DFT results

| Crystal | Space group | System | Theory | Remark | Result | lab value |
|---|---|---|---|---|---|---|
| AgSeSnTe | R3m, rhombohedral | - | GGA-PBE | - | mean Fermi velocity 7.989 10⁵ m/s | - |
| HgTi₃ | Pm3̄m, cubic | - | WC | doubtful | mean Fermi velocity 2.394 10⁵ m/s | - |
| cubic ReO3 | Pm-3m | +1.5% biaxial strain in the (110) plane, other dimensions held | GGA-PBEsol | - | mean Fermi velocity 8.338 10⁵ m/s; energy relative to the unstrained cell 10.14 meV/atom; mean in-plane stress, positive in tension 8.318 GPa | - |
| GeNbSiTi | Pmm2, orthorhombic | - | GGA-PBEsol | doubtful | mean Fermi velocity 4.504 10⁵ m/s | - |
| ordered Hf₀.₅Ti₀.₅N | P6̄m2, hexagonal | - | GGA-PBEsol | doubtful | mean Fermi velocity 4.252 10⁵ m/s | - |
| FeNi | R3̄m, rhombohedral | - | GGA-PBEsol | - | mean Fermi velocity 2.933 10⁵ m/s; spin polarisation near the Fermi level -40.13 %; largest spin moment on one atom 2.429 μB | FeNi (alloy, Fm-3m): ordered moment 2.6 μB (for Fe, neutron diffuse scattering) |
| In₂Ti | I4/mmm, tetragonal | - | DFT-LDA | - | mean Fermi velocity 3.780 10⁵ m/s | - |
| ordered Ta₀.₅Nb₀.₅P | P6̄m2, hexagonal | biaxial ε∥ = +1.5%, (0001) plane | revPBE | - | mean Fermi velocity 3.658 10⁵ m/s | - |
| IrLi | P6̄m2, hexagonal | - | GGA-PBE | doubtful | mean Fermi velocity 4.831 10⁵ m/s | - |
| alpha′-Ag₃In | Pm3̄m, cubic | biaxial ε∥ = -0.8%, (111) plane | WC | - | mean Fermi velocity 11.74 10⁵ m/s | - |
| Se₃Te | P4/mmm, tetragonal | - | r2SCAN meta-GGA | - | mean Fermi velocity 12.64 10⁵ m/s | - |
| bcc Au | - | - | GGA-PBE | doubtful | mean Fermi velocity 13.89 10⁵ m/s | - |
| AsClHg₂ | R3m, rhombohedral | - | r2SCAN+D3(BJ) | doubtful | mean Fermi velocity 3.300 10⁵ m/s | - |
| CsCl-type AlIr | - | - | GGA-PBEsol | - | mean Fermi velocity 4.586 10⁵ m/s; shear modulus (Hill average) 98.75 GPa; Young's modulus (Hill average) 261.5 GPa; elastic constant C11 327.3 GPa; elastic constant C12 208.1 GPa; elastic constant C44 138.5 GPa | - |
| ordered Mo₀.₅W₀.₅ | Pm3̄m, cubic | at the lattice parameters of NbW | GGA-PBE | doubtful | mean Fermi velocity 5.330 10⁵ m/s | - |
| NaSn₃ | Pm3̄m, cubic | - | GGA-PBEsol | doubtful | mean Fermi velocity 7.105 10⁵ m/s | - |
| NZr | P6₃/mmc, hexagonal | +1.6% (0001) biaxial strain, out-of-plane dimension fixed | GGA-PBEsol | doubtful | mean Fermi velocity 4.625 10⁵ m/s | - |
| VMoN2 | P4/mmm | at 9 GPa | DFT-LDA | doubtful | mean Fermi velocity 4.099 10⁵ m/s; largest spin moment on one atom 0.000 μB | - |
| Ti2SiGe | P2/m | -3.6% uniaxial strain along [100] | GGA-PBE | doubtful | mean Fermi velocity 3.469 10⁵ m/s | - |
| AgAlCo | I4mm, tetragonal | -1.6% strain applied along the [001] axis | rev-vdW-DF2 | - | mean Fermi velocity 4.542 10⁵ m/s; energy relative to the unstrained cell 0.802 meV/atom; uniaxial stress, positive in tension -1.214 GPa | - |
| NaCl-type CuI | - | - | DFT-LDA | - | mean Fermi velocity 4.116 10⁵ m/s; energy relative to the P-3m1 structure 171.1 meV/atom | - |
| AlTi | P4/nmm, tetragonal | uniaxial strain ∥ [100]: -1.5%, transverse dimensions constant | DFT-LDA | doubtful | mean Fermi velocity 2.519 10⁵ m/s | - |
| Al₃Ni | R3̄m, rhombohedral | +1.5% (0001) biaxial strain, out-of-plane dimension fixed | GGA-PBE | doubtful | mean Fermi velocity 6.480 10⁵ m/s | - |
| L12 GeNi₃ | - | - | revPBE | - | mean Fermi velocity 1.579 10⁵ m/s | - |